Crystal & Symmetry & Case & Functional & Remark & Result & expt. \\
\hline
orthorhombic CuBa$_{2}$TeO$_{6}$ & #36 & temperature: 300 & DFT-HSE06 & without scattering by spins & maximum directional lattice thermal conductivity κ$_{lat}$ at room temperature (BTE with HSE06 force constants) 2.30 W/mK; average isotopically pure lattice thermal conductivity at room temperature (BTE, HSE06) 1.87 W/mK; a-axis lattice thermal conductivity at room temperature (BTE, HSE06) 2.30 W/mK; bb component of the lattice thermal conductivity tensor at room temperature (BTE with HSE06 force constants) 1.46 W/mK; c-axis lattice thermal conductivity at room temperature from the Boltzmann transport equation with HSE06 1.84 W/mK & - \\
trigonal Sc$_{2}$YN$_{3}$ & #164 & - & DFT-HSE06 & - & maximum directional lattice thermal conductivity κ$_{lat}$ at room temperature (BTE with HSE06 force constants) 16.77 W/mK & - \\
rhombohedral AlVB$_{2}$O$_{6}$ & #148 & temperature: 300, grain: 20 & DFT-HSE06 & without scattering by spins & maximum directional lattice thermal conductivity κ$_{lat}$ at room temperature (BTE with HSE06 force constants) 34.39 W/mK; average isotopically pure lattice thermal conductivity at room temperature (BTE, HSE06) 33.55 W/mK; a-axis lattice thermal conductivity at room temperature (BTE, HSE06) 34.39 W/mK; bb component of the lattice thermal conductivity tensor at room temperature (BTE with HSE06 force constants) 34.39 W/mK; c-axis lattice thermal conductivity at room temperature from the Boltzmann transport equation with HSE06 30.91 W/mK & - \\
Y3ScO6 & Ia-3 & temperature: 300 & DFT-HSE06 & - & maximum directional lattice thermal conductivity κ$_{lat}$ at room temperature (BTE with HSE06 force constants) 8.26 W/mK; average isotopically pure lattice thermal conductivity at room temperature (BTE, HSE06) 8.27 W/mK; four-phonon scattering fraction for heat-carrying phonons at room temperature (BTE, HSE06) 2.0 %; MFP below which phonons contribute 50% of κ$_{lat}$ at room temperature (HSE06, BTE) 66.6 nm; a-axis lattice thermal conductivity at room temperature (BTE, HSE06) 8.26 W/mK; bb component of the lattice thermal conductivity tensor at room temperature (BTE with HSE06 force constants) 8.26 W/mK & - \\
rhombohedral SnCaO$_{3}$ & #148 & - & DFT-HSE06 & - & maximum directional lattice thermal conductivity κ$_{lat}$ at room temperature (BTE with HSE06 force constants) 13.37 W/mK & - \\
cubic AlVFe$_{2}$ & #225 & temperature: 300 & DFT-HSE06 & - & maximum directional lattice thermal conductivity κ$_{lat}$ at room temperature (BTE with HSE06 force constants) 104.75 W/mK; average isotopically pure lattice thermal conductivity at room temperature (BTE, HSE06) 117.17 W/mK; four-phonon scattering fraction for heat-carrying phonons at room temperature (BTE, HSE06) 7.0 %; MFP below which phonons contribute 50% of κ$_{lat}$ at room temperature (HSE06, BTE) 76.6 nm; a-axis lattice thermal conductivity at room temperature (BTE, HSE06) 104.75 W/mK; bb component of the lattice thermal conductivity tensor at room temperature (BTE with HSE06 force constants) 104.75 W/mK & thermal conductivity = 26 W/(m K) (polycrystal, 300 K, less the electrons' part, laser flash and 3-omega) \\
layered LiCoO2 & R-3m & temperature: 300 & DFT-HSE06 & - & maximum directional lattice thermal conductivity κ$_{lat}$ at room temperature (BTE with HSE06 force constants) 33.65 W/mK; average isotopically pure lattice thermal conductivity at room temperature (BTE, HSE06) 25.30 W/mK; four-phonon scattering fraction for heat-carrying phonons at room temperature (BTE, HSE06) 19.6 %; MFP below which phonons contribute 50% of κ$_{lat}$ at room temperature (HSE06, BTE) 23.7 nm; a-axis lattice thermal conductivity at room temperature (BTE, HSE06) 33.65 W/mK; bb component of the lattice thermal conductivity tensor at room temperature (BTE with HSE06 force constants) 33.65 W/mK & thermal conductivity = 4 W/(m K) (polycrystal, 280 K, steady-state) \\
trigonal CaAs$_{2}$O$_{6}$ & #162 & temperature: 300 & DFT-HSE06 & - & maximum directional lattice thermal conductivity κ$_{lat}$ at room temperature (BTE with HSE06 force constants) 23.18 W/mK; average isotopically pure lattice thermal conductivity at room temperature (BTE, HSE06) 18.14 W/mK; four-phonon scattering fraction for heat-carrying phonons at room temperature (BTE, HSE06) 4.0 %; MFP below which phonons contribute 50% of κ$_{lat}$ at room temperature (HSE06, BTE) 39.1 nm; a-axis lattice thermal conductivity at room temperature (BTE, HSE06) 23.18 W/mK; bb component of the lattice thermal conductivity tensor at room temperature (BTE with HSE06 force constants) 23.18 W/mK & - \\
tetragonal BeB$_{2}$S$_{4}$ & #82 & temperature: 300 & DFT-HSE06 & - & maximum directional lattice thermal conductivity κ$_{lat}$ at room temperature (BTE with HSE06 force constants) 77.92 W/mK; average isotopically pure lattice thermal conductivity at room temperature (BTE, HSE06) 66.76 W/mK; four-phonon scattering fraction for heat-carrying phonons at room temperature (BTE, HSE06) 2.2 %; MFP below which phonons contribute 50% of κ$_{lat}$ at room temperature (HSE06, BTE) 177.7 nm; a-axis lattice thermal conductivity at room temperature (BTE, HSE06) 56.47 W/mK; bb component of the lattice thermal conductivity tensor at room temperature (BTE with HSE06 force constants) 56.47 W/mK & - \\
MgSnP2 & P-4m2 & temperature: 300 & DFT-HSE06 & - & maximum directional lattice thermal conductivity κ$_{lat}$ at room temperature (BTE with HSE06 force constants) 31.93 W/mK; average isotopically pure lattice thermal conductivity at room temperature (BTE, HSE06) 30.95 W/mK; four-phonon scattering fraction for heat-carrying phonons at room temperature (BTE, HSE06) 8.2 %; MFP below which phonons contribute 50% of κ$_{lat}$ at room temperature (HSE06, BTE) 206.1 nm; a-axis lattice thermal conductivity at room temperature (BTE, HSE06) 31.93 W/mK; bb component of the lattice thermal conductivity tensor at room temperature (BTE with HSE06 force constants) 31.93 W/mK & - \\
monoclinic Ta$_{7}$Cu$_{6}$LuO$_{22}$ & #5 & temperature: 300 & DFT-HSE06 & - & maximum directional lattice thermal conductivity κ$_{lat}$ at room temperature (BTE with HSE06 force constants) 1.38 W/mK; average isotopically pure lattice thermal conductivity at room temperature (BTE, HSE06) 1.27 W/mK; four-phonon scattering fraction for heat-carrying phonons at room temperature (BTE, HSE06) 14.9 %; MFP below which phonons contribute 50% of κ$_{lat}$ at room temperature (HSE06, BTE) 2.3 nm; a-axis lattice thermal conductivity at room temperature (BTE, HSE06) 1.15 W/mK; bb component of the lattice thermal conductivity tensor at room temperature (BTE with HSE06 force constants) 1.38 W/mK & - \\
sinoite (Si$_{2}$ON$_{2}$) & - & temperature: 300 & DFT-HSE06 & - & maximum directional lattice thermal conductivity κ$_{lat}$ at room temperature (BTE with HSE06 force constants) 98.92 W/mK; average isotopically pure lattice thermal conductivity at room temperature (BTE, HSE06) 90.63 W/mK; four-phonon scattering fraction for heat-carrying phonons at room temperature (BTE, HSE06) 5.9 %; MFP below which phonons contribute 50% of κ$_{lat}$ at room temperature (HSE06, BTE) 216.0 nm; a-axis lattice thermal conductivity at room temperature (BTE, HSE06) 73.00 W/mK; bb component of the lattice thermal conductivity tensor at room temperature (BTE with HSE06 force constants) 95.72 W/mK & - \\
trigonal HfZnN$_{2}$ & #156 & temperature: 300 & DFT-HSE06 & - & maximum directional lattice thermal conductivity κ$_{lat}$ at room temperature (BTE with HSE06 force constants) 10.64 W/mK; average isotopically pure lattice thermal conductivity at room temperature (BTE, HSE06) 10.16 W/mK; four-phonon scattering fraction for heat-carrying phonons at room temperature (BTE, HSE06) 8.4 %; MFP below which phonons contribute 50% of κ$_{lat}$ at room temperature (HSE06, BTE) 40.2 nm; a-axis lattice thermal conductivity at room temperature (BTE, HSE06) 10.64 W/mK; bb component of the lattice thermal conductivity tensor at room temperature (BTE with HSE06 force constants) 10.64 W/mK & - \\
SrSe3 & P-421m & temperature: 300 & DFT-HSE06 & - & maximum directional lattice thermal conductivity κ$_{lat}$ at room temperature (BTE with HSE06 force constants) 0.82 W/mK; average isotopically pure lattice thermal conductivity at room temperature (BTE, HSE06) 0.81 W/mK; four-phonon scattering fraction for heat-carrying phonons at room temperature (BTE, HSE06) 10.4 %; MFP below which phonons contribute 50% of κ$_{lat}$ at room temperature (HSE06, BTE) 7.0 nm; a-axis lattice thermal conductivity at room temperature (BTE, HSE06) 0.82 W/mK; bb component of the lattice thermal conductivity tensor at room temperature (BTE with HSE06 force constants) 0.82 W/mK & - \\
trigonal Mg$_{2}$CaP$_{2}$ & #164 & - & DFT-HSE06 & - & maximum directional lattice thermal conductivity κ$_{lat}$ at room temperature (BTE with HSE06 force constants) 8.29 W/mK & - \\
orthorhombic HfSrO$_{3}$ & #62 & - & DFT-HSE06 & - & maximum directional lattice thermal conductivity κ$_{lat}$ at room temperature (BTE with HSE06 force constants) 4.48 W/mK & - \\